Computed values

Ge1 O8 Si2 Sn1 in Pm, +2% biaxial strain in the (010) plane by GW (G₀W₀@PBE) → calculated VBM–CBM gap 3.8 eV
Co1 Ir1 Pt2 Si8 in R3m by r2SCAN+rVV10 → calculated VBM–CBM gap 0.0 eV
Pb1 Te2 Zn1 in R-3m, on the lattice of CdZnTe2 by PBE → calculated VBM–CBM gap 0.0 eV
Ga3Al2NP4 in R3m by PBE0 → calculated VBM–CBM gap 1.1 eV
In1 O3 Y1 in R32 by AM05 → calculated VBM–CBM gap 2.7 eV; vs observed: In1 O3 Y1 (P63cm): band gap 3.8 eV (powder, diffuse reflectance edge)
GeSi3O8 in P2/m, +1% biaxial strain in the (001) plane by LDA → calculated VBM–CBM gap 3.1 eV
Ge1 O6 Sn5 in Cm by WC → calculated VBM–CBM gap 0.6 eV
Na2Bi2S3Te in Cm by GLLB-SC → calculated VBM–CBM gap 2.3 eV
Hg6 S1 Se5 in P3m1, on the lattice of Cd6SSe5 by LAK → calculated VBM–CBM gap 0.0 eV
Pb5 S3 Te2 in I-4m2 by LDA → calculated VBM–CBM gap 0.5 eV
α-Sr3P2O8 in R-3m, +1.6% biaxial strain in the (0001) plane, other dimensions held by PBE0@PBE → calculated VBM–CBM gap 8.3 eV
Al4 As1 Sb3 in P-43m by B3PW91 → calculated VBM–CBM gap 1.9 eV
Br1 In2 Sb1 in P-6m2, at 3 GPa by PBE+D3(BJ) → calculated VBM–CBM gap 0.0 eV
WMoTe4, sheet, +0.8% biaxial strain in its plane by HSE06@PBE → calculated VBM–CBM gap 1.6 eV
Cd3 S2 Se1 in P3m1, -3% biaxial strain in the (10-10) plane by PBE0@PBE → calculated VBM–CBM gap 2.4 eV
Ag4 O7 V2 in P-3m1 by r2SCAN → calculated VBM–CBM gap 0.5 eV
TiNbCu4Al2 in P4/mmm by revTPSS → calculated VBM–CBM gap 0.0 eV
AlPb2TaO6 in Amm2, on the lattice of ScPb2TaO6 by PBE → calculated VBM–CBM gap 2.8 eV
In3Ga2Sb3As2 in Imm2 by r2SCAN → calculated VBM–CBM gap 0.0 eV
S2 W1 in P63/mmc, on the lattice of WSe2 by GW (G₀W₀@PBE) → calculated VBM–CBM gap 1.2 eV; vs observed: unstrained S2 W1 (P63/mmc): band gap 1.35 eV (indirect, bulk)
Hf1 O8 Ti3 in Pm, +2% biaxial strain in the (001) plane, other dimensions held by HSEsol → calculated VBM–CBM gap 4.2 eV
Mg2ZnO3 in P-3m1, +1.2% biaxial strain in the (0001) plane by LDA → calculated VBM–CBM gap 2.9 eV
Cd4 Mg1 Se2 Te3 in I-4m2 by HSEsol → calculated VBM–CBM gap 1.5 eV
Cu2 In1 O4 Sc1 in P-31m by PBEsol → calculated VBM–CBM gap 1.1 eV